DFT results

DFT-PBEsol gives a sheet of ScGe2SbSe5 an a-axis lattice constant of 3.920 Å and a thickness between the outermost atoms of 12.96 Å. rev-vdW-DF2 predicts that an antimony atom occupying a selenium lattice site (SbSe) in monoclinic Ge2 S1 Se1 [P2$_{1}$/m] (x_Sb = 25%) has an a-axis lattice constant of 4.194 Å, a cell parameter along the b axis of 3.823 Å, a unit-cell edge length c of 11.28 Å, an avg. dopant–NN distance (3 neighbors) of 2.813 Å and a relative change in mean atomic volume of 1.248 %. DFT-PBE predicts that trigonal C3 Ge3 Si5 Sn1 [P3m1] has an a-axis lattice constant of 3.604 Å and a unit-cell edge length c of 18.00 Å. DFT-PBE gives eta2-AlCu [C2/m] an a-axis lattice constant of 12.10 Å, a cell parameter along the b axis of 4.098 Å, a unit-cell edge length c of 6.923 Å, a theoretical density of 5.329 g/cc, an average nearest-neighbour interatomic distance of 2.472 Å and a β angle of the conventional unit cell of 124.7 deg. Measurements on it find a density of 5.31 g/cm³ (η). DFT-PBE gives trigonal Mg1 S2 Se2 Zn3 [P3m1] an a-axis lattice constant of 3.986 Å and a unit-cell edge length c of 13.15 Å. DFT-r2SCAN gives B substituting for C in Y2CH2 [P-3m1] (1 in 6) an a-axis lattice constant of 3.684 Å, a unit-cell edge length c of 6.025 Å, an avg. dopant–NN distance (6 neighbors) of 2.601 Å and a relative change in mean atomic volume of 1.425 %. DFT-r2SCAN gives WZ indium phosphide an a-axis lattice constant of 4.168 Å, a unit-cell edge length c of 6.843 Å, a theoretical density of 4.704 g/cc, an average nearest-neighbour interatomic distance of 2.555 Å and a shortest interatomic distance of 2.555 Å. As measured, InP (F-43m) has a density of 4.81 g/cm³. As measured, InP (P63mc) has a = 4.142, c = 6.801 Å (nanostructure, X-ray diffraction). PBE+D3(BJ) predicts that an antimony atom occupying a sulfur lattice site (SbS) (site 3 of 5) in trigonal Hf1 S10 Sn4 [P$\bar{3}$m1] (x_Sb = 10%) has an a-axis lattice constant of 3.644 Å, a unit-cell edge length c of 29.84 Å, an avg. dopant–NN distance (3 neighbors) of 3.054 Å and a relative change in mean atomic volume of 2.461 %. DFT-PBEsol predicts that fluorite-type nickel disilicide has an a-axis lattice constant of 5.390 Å. In the lab, it shows a = 5.406 Å (cubic). DFT-PBEsol predicts that an indium atom occupying a silicon lattice site (InSi) in β-silicon nitride (1/12 substitution) has an a-axis lattice constant of 7.744 Å, a unit-cell edge length c of 2.958 Å, an avg. dopant–NN distance (4 neighbors) of 2.020 Å and a relative change in mean atomic volume of 4.802 %. DFT-r2SCAN predicts that a phosphorus atom occupying a germanium lattice site (PGe) (site 6 of 6) in monoclinic Ge3 Si2 Sn1 [Cm] (1/18 substitution) has an a-axis lattice constant of 13.31 Å, a cell parameter along the b axis of 4.055 Å, a unit-cell edge length c of 11.46 Å, an avg. dopant–NN distance (4 neighbors) of 2.384 Å and a relative change in mean atomic volume of -0.837 %. DFT-PBEsol predicts that MgO [Fm-3m] has an a-axis lattice constant of 4.210 Å, a theoretical density of 3.588 g/cc, an average nearest-neighbour interatomic distance of 2.105 Å and a shortest interatomic distance of 2.105 Å. When MgO (Fm-3m) is measured, a = 4.2 Å (rock salt, powder XRD) and the density is 3.56 g/cm³ (periclase, synthetic). DFT-PBEsol predicts that cubic Hf1 Si1 V2 [Fm$\bar{3}$m] (remark: doubtful) has an a-axis lattice constant of 6.110 Å, a theoretical density of 8.984 g/cc, an average nearest-neighbour interatomic distance of 2.646 Å and a shortest interatomic distance of 2.646 Å. DFT-PBEsol gives YScN2 [P4/mmm] an a-axis lattice constant of 3.315 Å, a unit-cell edge length c of 4.674 Å, a theoretical density of 5.232 g/cc, an average nearest-neighbour interatomic distance of 2.337 Å and a shortest interatomic distance of 2.337 Å. DFT-PBEsol gives Ba substituting for Ca in CaLi2 [I41/amd] (1 in 8) an a-axis lattice constant of 6.185 Å, a unit-cell edge length c of 8.764 Å, an avg. dopant–NN distance (16 neighbors) of 3.743 Å and a relative change in mean atomic volume of 2.639 %. r2SCAN+D3(BJ) predicts that Fe substituting for Mo (next to 2 S and 4 Se) in Mo2S3Se [Imm2] (1 in 8) has an a-axis lattice constant of 3.192 Å, a cell parameter along the b axis of 24.93 Å, a unit-cell edge length c of 5.559 Å, an avg. dopant–NN distance (6 neighbors) of 2.414 Å and a relative change in mean atomic volume of -0.445 %. DFT-PBEsol predicts that tetragonal O4 Ti1 V1 [I$\bar{4}$m2] has an a-axis lattice constant of 3.743 Å, a unit-cell edge length c of 9.364 Å, a theoretical density of 4.122 g/cc, an average nearest-neighbour interatomic distance of 1.909 Å and an average distance from Ti to its 6 nearest neighbors of 1.946 Å. PBE+D3(BJ) gives an arsenic atom occupying a sulfur lattice site (AsS) (6-fold site) in rhombohedral antimony trisulfide [R$\bar{3}$m] (+1.5% biaxial strain in the (0001) plane, 1/21 doping) an a-axis lattice constant of 3.938 Å, a unit-cell edge length c of 26.63 Å, an avg. dopant–NN distance (6 neighbors) of 2.857 Å and a relative change in mean atomic volume of -0.506 %. DFT-PBE predicts that tetragonal lanthanum silver oxysulfide [P4/nmm] has an a-axis lattice constant of 4.090 Å, a unit-cell edge length c of 9.102 Å, a theoretical density of 6.432 g/cc, an average nearest-neighbour interatomic distance of 2.539 Å and a shortest interatomic distance of 2.386 Å. Experiment gives LaAgOS (P4/nmm) a = 4.05, c = 9.039 Å (single crystal, single-crystal X-ray diffraction) and a density of 6.3 g/cm³ (directly measured, not from X-ray cell, measured density). DFT (LDA) predicts that a lead atom occupying a bismuth lattice site (PbBi) in cubic Ag3 Bi1 [Pm$\bar{3}$m] (1/8 substitution) has an a-axis lattice constant of 4.230 Å, an avg. dopant–NN distance (12 neighbors) of 2.978 Å and a relative change in mean atomic volume of -0.453 %. DFT-PBEsol predicts that SnGeO4 [P-421m] has an a-axis lattice constant of 4.597 Å and a unit-cell edge length c of 6.110 Å. DFT-PBE gives a gallium atom occupying a silicon lattice site (GaSi) (next to 3 Si and 1 Sn) in trigonal Ge1 Si2 Sn1 [P3m1] (x_Ga = 25%) an a-axis lattice constant of 4.082 Å, a unit-cell edge length c of 6.976 Å, an avg. dopant–NN distance (4 neighbors) of 2.516 Å and a relative change in mean atomic volume of 1.705 %. DFT-PBE gives a sulfur atom occupying a nitrogen lattice site (SN) (site 2 of 2) in δ-molybdenum mononitride [P6$_{3}$mc] (1/16 substitution) an a-axis lattice constant of 5.797 Å, a unit-cell edge length c of 5.727 Å, an avg. dopant–NN distance (6 neighbors) of 2.371 Å and a relative change in mean atomic volume of 2.750 %. DFT-PBE gives an oxygen atom occupying a nitrogen lattice site (ON) (next to 4 In and 2 Sc) in tetragonal In1 N3 Sc2 [I4/mmm] (1/15 substitution) an a-axis lattice constant of 3.244 Å, a unit-cell edge length c of 13.70 Å, an avg. dopant–NN distance (6 neighbors) of 2.351 Å and a relative change in mean atomic volume of 0.002 %. DFT-PBE gives Ga4AlP5 [I-4m2] an a-axis lattice constant of 3.895 Å, a unit-cell edge length c of 27.48 Å, a theoretical density of 3.672 g/cc, an average nearest-neighbour interatomic distance of 2.382 Å and a shortest interatomic distance of 2.379 Å. DFT-r2SCAN gives an aluminum atom occupying a magnesium lattice site (AlMg) (site 3 of 4) in trigonal Mg2 O3 Zn1 [P3m1] (x_Al = 8.33%) an a-axis lattice constant of 3.280 Å, a unit-cell edge length c of 15.19 Å, an avg. dopant–NN distance (4 neighbors) of 1.805 Å and a relative change in mean atomic volume of -0.045 %. PBE+D3(BJ) predicts that a nitrogen atom occupying a selenium lattice site (NSe) in rhombohedral Ga1 In1 Se1 Te1 [R3m] ((0001) biaxial strain ε$_{∥}$ = +1% (ordered-cell indexing), 1 of 7 sublattice sites) has an a-axis lattice constant of 4.089 Å, a unit-cell edge length c of 24.09 Å, an avg. dopant–NN distance (3 neighbors) of 1.962 Å and a relative change in mean atomic volume of -2.464 %. DFT-r2SCAN gives B2 RuTi an a-axis lattice constant of 3.070 Å, a theoretical density of 8.549 g/cc, an average nearest-neighbour interatomic distance of 2.659 Å and a shortest interatomic distance of 2.659 Å. Measurements on it find a = 3.06 Å (CsCl type). DFT-PBEsol predicts that orthorhombic Ge2 Si2 Ta1 Ti1 [F222] has an a-axis lattice constant of 4.882 Å, a cell parameter along the b axis of 8.423 Å, a unit-cell edge length c of 8.662 Å, a theoretical density of 8.024 g/cc, an average nearest-neighbour interatomic distance of 2.569 Å and an average distance from Ta to its 10 nearest neighbors of 2.731 Å. DFT-PBEsol gives monoclinic Nb1 O3 Ta1 [Cm] an a-axis lattice constant of 11.68 Å, a cell parameter along the b axis of 2.820 Å and a unit-cell edge length c of 7.462 Å. DFT-PBEsol gives Sn5C3 [P-43m] an a-axis lattice constant of 5.432 Å. DFT-PBE gives a silicon atom occupying an aluminum lattice site (SiAl) (site 2 of 3) in rhombohedral Al3 Ga1 O6 [R3] (1/12 substitution) an a-axis lattice constant of 4.896 Å, a unit-cell edge length c of 13.24 Å, an avg. dopant–NN distance (6 neighbors) of 1.852 Å and a relative change in mean atomic volume of 0.971 %.